According to HSE06+D3, orthorhombic BrI (space group Cmcm) (-1% biaxial strain parallel to (001)) has a cell volume per atom of 41.5 Å³ per atom.
According to PBEsol, GdH3 (space group P63/mmc) (+1% biaxial strain in the (0001) plane) has a cell volume per atom of 9.8 Å³ per atom. As measured, unstrained GdH3 (P-3c1) has a volume of 10.13 Å³/atom (diffraction).